Calculated properties

Crystal; Symmetry; Case; Method; Remark; Result; lab value
Ti15Cd6Bi2As; Fmmm, no. 69; -; DFT-r2SCAN; -; formation energy -0.1 eV/atom; -
Pb4SSeTe2; Cmmm, no. 65; -; DFT-PBEsol; -; volume 30 Å³/atom; -
Nb5Mo4Fe; P4/mmm, no. 123; -; MS-PBEl; -; "density of states within about 0.2 eV of the Fermi level 0.660 states/eV per atom; spin polarisation near the Fermi level 8.34 %; largest spin moment on one atom 1.472 μB"; -
Ge2S3Se; Cm, no. 8; -; rVV10; -; formation energy -0.3 eV/atom; -
Y3PdZn2; P4/mmm, no. 123; under uniaxial strain of -1.2% in the [001] direction; DFT-r2SCAN; -; volume 22 Å³/atom; -
Lu2AlNbO7; Cm; -; LAK; -; volume 15 Å³/atom; -
Cd2Ga2O5; R3m, no. 160; [0001]–[11-20] shear strain: +3.6%; BEEF-vdW; -; calculated band gap 0.0 eV; -
Mg2MnGa3; R-3m, no. 166; -; r2SCAN+rVV10; -; calculated band gap 0.0 eV; -
Hf3Nb2Pt; Cmmm, no. 65; -; DFT-r2SCAN; -; calculated band gap 0.0 eV; -
ScAl6GaP8; P3m1, no. 156; -; PET-MAD-S 1.6 (machine-learned potential); doubtful: the cell is unstable against strain in DFT; "elastic constant C11 138.1 GPa; elastic constant C12 52.56 GPa; elastic constant C13 40.95 GPa; elastic constant C33 166.6 GPa; elastic constant C44 -72.43 GPa"; -
BaCuPS4; I-4, no. 82; -; DFT-r2SCAN; -; calculated band gap 2.4 eV; -
MgHg3Se2Te2; Cmm2, no. 35; -; DFT-r2SCAN; -; volume 32 Å³/atom; -
In6AlSb7; R3m, no. 160; under uniaxial strain of +2% in the [0001] direction; DFT-PBEsol; -; "energy relative to the unstrained cell 2.954 meV/atom; uniaxial stress, positive in tension 1.405 GPa"; -
YScCO; P63mc; -; SevenNet-l3i5 (machine-learned potential); -; volume 15 Å³/atom; -
Cs2MnF2Br4; I4/mmm; -; DFT-PBEsol; -; volume 30 Å³/atom; -
C7H4F2Se; P21/m; -; HSE06+D3; -; "lattice constant a 4.128 Å; lattice constant b 12.85 Å; lattice constant c 7.385 Å; density 1.741 g/cm³; mean distance to the nearest neighbour 1.234 Å; β of the conventional cell 93.37 °"; -
Co15AgSn4; P4/mmm, no. 123; -; DFT (LDA); doubtful: it includes the strain energy of another functional's geometry; formation energy 0.2 eV/atom; -
In2O3; C2/m, no. 12; under an applied pressure of 15 GPa; DFT-r2SCAN; -; mean electron effective mass 0.19 m_e; In2O3 (Ia-3) at ambient pressure: electron mass = 0.3 m_e (crystalline)
C20H14N2O8; P-1; at 4 GPa; r2SCAN+D3(BJ); -; volume 8 Å³/atom; C20H14N2O8 (P-1) at ambient pressure: volume = 9.84 Å³/atom (296 K, diffraction)
ScPtCuTl; F-43m, no. 216; -; DFT-r2SCAN; -; "density of states within about 0.2 eV of the Fermi level 0.480 states/eV per atom; mean Fermi velocity 6.102 10⁵ m/s"; -
V5Al2C3; R-3m; -; DFT-HSE06; -; calculated band gap 0.0 eV; -
Cs4Au2SbP; Amm2, no. 38; -; DFT-r2SCAN; -; volume 39 Å³/atom; -
HfSi5N8; F-43m, no. 216; -; LDA (VWN); -; hole mass (harmonic mean over directions) 1.391 m_e; -
LaCuGe; P-6m2, no. 187; +1.5% (0001) biaxial strain; vdW-DF3-opt1; -; "density of states within about 0.2 eV of the Fermi level 0.617 states/eV per atom; mean Fermi velocity 2.834 10⁵ m/s; energy relative to the unstrained cell 4.738 meV/atom; mean in-plane stress, positive in tension 2.662 GPa"; -